formula  symmetry  system  lab value  method  remark  computed band gap [eV]
CsGeBiI6  No. 162  -  -  DFT-HSE06  -  0.9
LaYScAlO6  No. 146  +0.8% biaxial strain in the (0001) plane  -  DFT-HSE06  -  6.1
Hf4Zr4CN  No. 12  -  -  DFT-HSE06  -  0.0
Ni5GaP (nickel gallium phosphide)  No. 123  +1.6% biaxial strain in the (100) plane, other dimensions held  -  HSE12  -  0.0
CaZrSeO6  P312  on the lattice of CaZrTeO6  -  BEEF-vdW  -  1.6
ordered ZnGe0.5Si0.5N2  No. 121  -  -  DFT-HSE06  -  3.2
ordered Zr1.5Ti1.5TaN  No. 69  -  -  DFT-HSE06  -  0.0
PbMg2O3 (lead magnesium oxide)  No. 71  -  -  DFT-HSE06  -  2.7
ordered Cd0.4Hg0.6Se0.4Te0.2S0.4  No. 6  at 4.5 GPa  -  r2SCANh  -  0.7
ordered PbCdS0.5Se1.5  No. 156  -  -  DFT (LDA)  -  0.9
Hg2ZnSeTe2  P3m1  -  -  PBE0  -  0.7
Na2ZnMnCl6 (sodium zinc manganese chloride)  No. 146  on the lattice of Na2CdMnCl6  -  DFT-HSE06  -  4.0
R-niobium(V) oxide  -  +1.5% biaxial strain in the (100) plane, other dimensions held  unstrained Nb2O5 (phase not stated): band gap = 3.4 eV (approximate)  DFT (LDA)  -  2.3
ordered Mg0.5Cd0.25Zn0.25S  No. 156  +1.2% biaxial strain in the (0001) plane  -  LAK  -  2.8
MnC2N2S2  No. 12  spins 120° spiral  MnC2N2S2 (C2/m): band gap = 4.2 eV (powder, diffuse reflectance)  LDA+U  -  2.4
BeHgZn3Se5 (beryllium mercury zinc selenide)  No. 21  C2 order with 40% unlike pairs  -  DFT-HSE06  doubtful: a label or description may not fit the structure that was computed  2.0
LaIn2BiSe4 (lanthanum indium bismuth selenide)  No. 10  +2.4% biaxial strain in the (010) plane, other dimensions held  -  DFT-PBEsol  -  0.0
FeSiAl  I4mm  -  -  PBEsol+SOC  -  0.0
InSiTe3  P-31m  -0.5% biaxial strain in the (0001) plane  -  DFT (LDA)  -  0.4
Ce-Sn compound CeSn  No. 194  -  -  PBEsol+SOC  -  0.0
Sr3LaRuZnO8  No. 38  +0.8% biaxial strain in the (100) plane  -  DFT-HSE06  -  2.4
thallium gallium telluride  No. 40  -  TlGaTe2 (I4/mcm): band gap = 1.2 eV (indirect)  DFT-PBEsol  -  0.2
carbon subsulfide  No. 64  -  -  HSE06+D3(BJ)  -  2.5
Li2BeSnSe4 (lithium beryllium tin selenide)  No. 82  at 1.5 GPa  -  DFT-HSE06  -  2.9